Calculated properties

Crystal; Space group; Case; Theory; Remark; Highest optical phonon frequency at Γ [cm⁻¹]; expt.
Si-III; -; under 4 GPa pressure; SG4; without LO-TO splitting; 511; Si (diamond cubic, Fd-3m) at ambient pressure: highest zone-centre phonon = 520 cm⁻¹ (single crystal, micro-Raman)
kotulskite (PdTe); P63/mmc, hexagonal; under uniaxial strain of -2.25% in the [0001] direction, other dimensions fixed; HSE; without LO-TO splitting; 204; -
orthorhombic Pt3Au6ZnHg2; Cmm2, orthorhombic; biaxial ε∥ = +1%, (100) plane; r²SCAN; without LO-TO splitting; 170; -
monoclinic MgGe4O9; C2, monoclinic; -; HISS; without LO-TO splitting; 966; -
wolframite-type NiWO4; -; biaxial ε∥ = +0.75%, (010) plane; MACE-MPA-0 (machine-learned potential); "not the ground state; without LO-TO splitting"; 828; unstrained NiWO4 (P2/c): highest zone-centre phonon = 887 cm⁻¹ (powder, Raman scattering)
monoclinic Mg2Zn4TeSSe4; C2/m, monoclinic; -; GGA-PBEsol; without LO-TO splitting; 315; -
orthorhombic ordered Mg0.75Zn0.25Se; Amm2, orthorhombic; biaxial ε∥ = -2%, (010) plane; GGA-PBEsol; without LO-TO splitting; 319; -
VFe2; I4/mmm; -; r²SCAN; "doubtful; without LO-TO splitting"; 302; -
Zr3S4Te2; P-3m1; at 3 GPa; r2SCAN+rVV10; without LO-TO splitting; 335; -
rhombohedral ZnIn4N4S; R3m, rhombohedral; (0001) plane strained biaxially by +2%, remaining dimensions unchanged; GGA-PBEsol; without LO-TO splitting; 561; -
rhombohedral Sb3Se2; R-3m, rhombohedral; (0001) plane strained biaxially by -3.6%, remaining dimensions unchanged; SevenNet-l3i5 (machine-learned potential); without LO-TO splitting; 175; -
orthorhombic Zn3Cd2In2S8; F222, orthorhombic; biaxial ε∥ = -3.6%, (001) plane; PET-OMat-S+D3(BJ) (machine-learned potential); without LO-TO splitting; 340; -
tetragonal CaTl2GeSe4; I-42m, tetragonal; -; GGA-PBEsol; without LO-TO splitting; 258; -
rhombohedral BaRh2Sn; R-3m, rhombohedral; uniaxially strained by -0.75% along [0001]; r²SCAN; without LO-TO splitting; 210; -
tetragonal Ti4TaCo3; P4/mmm, tetragonal; uniaxially strained by +1.6% along [110]; HSE; without LO-TO splitting; 326; -
rhombohedral ordered MgS0.5Se0.5; R-3m, rhombohedral; -; GGA-PBEsol; without LO-TO splitting; 344; -
hexagonal SrTe; P63/mmc, hexagonal; under 4.5 GPa pressure; LDA; without LO-TO splitting; 185; -
hexagonal RhCu3; P-6m2, hexagonal; -; GGA-PBEsol; without LO-TO splitting; 262; -
In5PAs4; I-4m2; +2.4% biaxial strain in the (001) plane, other dimensions held; r²SCAN; without LO-TO splitting; 287; -
hexagonal CsRbLa2O4; P-6m2, hexagonal; -; r²SCAN; without LO-TO splitting; 434; -
orthorhombic Ga3In2P4Sb; Imm2, orthorhombic; -; GGA-PBEsol; without LO-TO splitting; 346; -
tetragonal Ag2BaSrSb2; P-4m2, tetragonal; -; HSE; without LO-TO splitting; 151; -
tetragonal Ag2HgSiO4; I-42m, tetragonal; -; r²SCAN; without LO-TO splitting; 868; -
Lu2BiAsO8; C2; -2.4% biaxial strain in the (001) plane; GGA-PBEsol; without LO-TO splitting; 790; -